Li9Ge4 (Cmcm): theory against experiment

Volume: measured: 16.61 Å³/atom (diffraction) | calculated: DFT-r2SCAN 15.48 Å³/atom
Density: measured: 2.71 g/cm³ (single crystal, X-ray density, X-ray diffraction); 2.62 g/cm³ (directly measured, not X-ray density) | calculated: DFT-r2SCAN 2.91 g/cm³